Simulation summary

r²SCAN0 run on Zn2SSe [Pmc2_1, orthorhombic] finished: theoretical largest energy gap near the Fermi level = 3.678 eV, theoretical occupied-unoccupied gap = 3.678 eV
PBEsol run on Sc9ZrAl2 [P4/mmm, tetragonal], Cd(Al) center, site fraction 1/4 finished: near-Fermi-level density of states (DOS, window half-width ≈ 0.4 eV) = 1.308 states/eV per atom
MACE-MPA-0 (machine-learned potential) run on spinel cadmium aluminate finished: formation energy = -2.58 eV/atom; vs expt.: formation enthalpy -1917 kJ/mol, or -2.838 eV/atom (298 K, Kubaschewski's thermochemical tables)
HSE03 run on Mg2PbS3, (11-20) film, about 8 Å thick (on the ordered crystal's own axes), with Hg for the outermost Pb finished: electron affinity = 4.84 eV
HSE06 run on Ru4RhNi [P3m1, trigonal] (remark: doubtful: it includes the strain energy of another functional's geometry) finished: formation energy = 0.12 eV/atom
r2SCAN run on Th4N2Bi2SO [C222, orthorhombic] finished: mean bond length at the S site for 4-fold coordination = 2.595 Å
LDA run on Ag3AuS2 [C2/c, monoclinic], V(Ag)^0 center (12-fold site), pure-element reservoirs, 24-atom supercell (remark: doubtful: it includes the strain energy of another functional's geometry) finished: defect formation energy = 0.40 eV
AM05 run on Na4LiSbO5 [Cm, monoclinic] (remark: doubtful: it includes the strain energy of another functional's geometry) finished: mixing energy relative to Li5SbO5 and Na5SbO5 in the C2/m structure = 30.88 meV per atom
SevenNet-l3i5 (machine-learned potential) run on La3Ag2NiSn3 [P-62m, hexagonal] finished: atomic volume = 25.5 Å³ per atom
HSE12s run on TiTaO4 [P21/c], (010) surface, 9.4 Å film finished: electron affinity = 4.11 eV
MACE-MPA-0 (machine-learned potential) run on La2Cu2Al5Ga [Amm2] finished: formation energy = -0.52 eV/atom
HISS run on HfTi4Te10 [P-3m1, trigonal] finished: near-Fermi-level density of states (DOS, window half-width ≈ 0.4 eV) = 0.255 states/eV per atom
HSE03 run on SrAg2In5, (010)-oriented slab, thickness: approx. 12 Å, indexing: ordered cell finished: near-Fermi-level density of states (DOS, window half-width ≈ 0.2 eV) = 0.344 states/eV per atom
HISS run on Al2CS [I-42d, tetragonal], (1 1 0)-oriented surface, 7.1 Å slab finished: ionisation energy = 5.98 eV
r2SCAN run on Pd2PtGe2 [Cmc2_1, orthorhombic], (0 1 0)-oriented surface, 13.6 Å slab finished: surface energy γ = 1.00 J/m²
PET-OMAD-S (machine-learned potential) run on KHgS [C2/m, monoclinic], (0 0 1)-oriented surface, 7.1 Å slab finished: surface energy γ = 0.16 J/m²
HISS run on Ag9Cu [P4/m, tetragonal], (1 1 0)-oriented surface, 18.0 Å slab (remark: doubtful: it includes the strain energy of another functional's geometry) finished: surface energy γ = 1.03 J/m²
WC run on YbAgGe [P-62m] finished: near-Fermi-level density of states (DOS, window half-width ≈ 0.4 eV) = 4.243 states/eV per atom
HSE06 run on NaAuPbTe2 [P-1, triclinic], Sc(Pb) center, site fraction 1/6 finished: theoretical largest energy gap near the Fermi level = 1.328 eV, theoretical occupied-unoccupied gap = 0.000 eV
r²SCAN-L run on Cs2SnCl2At2 [I4/mmm], Br substituting for Cl, 1 in 10 (remark: doubtful: it includes the strain energy of another functional's geometry) finished: substitution energy = 0.30 eV
r2SCAN run on CaRhGeSi2 [I4mm, tetragonal], V(Ca)^0 center, periodic cell with 25 atoms finished: near-Fermi-level density of states (DOS, window half-width ≈ 0.4 eV) = 0.402 states/eV per atom
PBEsol+DMFT run on CoPt8 [I4/mmm, tetragonal], (1 1 0)-oriented surface, 17.5 Å slab finished: highest long-lived on-site d-electron moment in the paramagnetic (PM) phase = 1.833 μ_B, largest instantaneous d-shell magnetic moment = 2.026 μ_B
HSE06 run on Y2CuO4 [Cmce, orthorhombic], (1 1 0)-oriented surface, 7.4 Å slab finished: electron work function = 4.55 eV
r2SCAN run on Sr4Mg3 [Cmmm, orthorhombic], Cd(Mg) center, site fraction 1/12 finished: near-Fermi-level density of states (DOS, window half-width ≈ 0.4 eV) = 1.018 states/eV per atom